Simulation summary

With WC, we obtain for Ge2BiSbTe5 (Cm) (remark: doubtful: the gap is so narrow that the bands may be crossed or inverted) a calculated band gap of 0.1 eV.

Calculations on a (110) film of VFe (about 10 Å thick, with Co for the outermost V) with DFT-PBE (remark: doubtful) yield a mean distance to the nearest neighbour of 2.450 Å, a height between the outermost atoms of 8.228 Å and a distance from a replaced site to the nearest atom of the rest of the film of 2.439 Å.

Calculations on Pb substituting for In (site 1 of 3) in In3Ga2AsSb4 (R3m) (16.7% Pb) with DFT-PBEsol yield a density of states within about 0.4 eV of the Fermi level of 0.188 states/eV per atom.

Calculations on MnZnTe2 (Pnnm) with DFT-PBE yield a calculated band gap of 0.0 eV. Experiment gives MnZnTe2 (alloy, F-43m) an optical gap of 2.0 eV (UV-vis-NIR absorption edge).

Calculations on GaAl (Aem2) with DFT-PBE yield a density of states within about 0.4 eV of the Fermi level of 0.212 states/eV per atom.

Calculations on Zn substituting for Be (site 3 of 3) in Be5Fe2Al4 (C2/m) (1 in 15) with vdW-DF-cx (remark: doubtful: it includes the strain energy of another functional's geometry) yield a substitution energy of 0.7 eV.

With vdW-DF-C09, we obtain for the (001) face of rutile HfO2 (P42/mnm) (8.0 Å thick film) an ionization potential of 5.1 eV.

With DFT-PBEsol, we obtain for MoGeSi (Cmmm) a density of states within about 0.2 eV of the Fermi level of 0.150 states/eV per atom.

With SevenNet-0 (machine-learned potential), we obtain for HfScB4 (Immm) a bulk modulus of 193 GPa.

With DFT (r2SCAN), we obtain for a neutral S vacancy in CsLaS2 (R-3m) (under +2% of biaxial strain in the (0001) plane (on the ordered crystal's own axes), 28-atom cell, from the pure elements) (remark: doubtful: it includes the strain energy of another functional's geometry) a formation energy of 5.1 eV.

With DFT (r2SCAN), we obtain for the (100) face of ZrO2 (P42/nmc) (9.1 Å thick film) an electron affinity of 2.0 eV. Experimentally, ZrO2 (phase not stated) has an electron affinity of 2.5 eV.

Calculations on TaMoGe2Si2 (C2/m) with SevenNet-l3i5 (machine-learned potential) yield a bulk modulus of 197 GPa.

With PBE+D3(BJ), we obtain for MnFeSeTe (Pmm2) a lattice constant a of 3.558 Å, a lattice constant b of 3.596 Å, a lattice constant c of 6.016 Å, a density of 6.847 g/cm³, a mean distance to the nearest neighbour of 2.431 Å and a mean spacing of the layers of 6.016 Å.

With DFT-PBEsol, we obtain for the (010) face of Nb2AsP (Pc) (4.8 Å thick film) a work function of 4.6 eV.

Calculations on Sb(Ge) in Li2CaGeSO3 (Cm) (1/4 substitution) with DFT (r2SCAN) yield a net spin moment of the cell of 1 μB and a largest spin moment on one atom of 0.205 μB.

Calculations on NbMo5 (Cmmm) with DFT-PBEsol yield a volume of 16 Å³ per atom.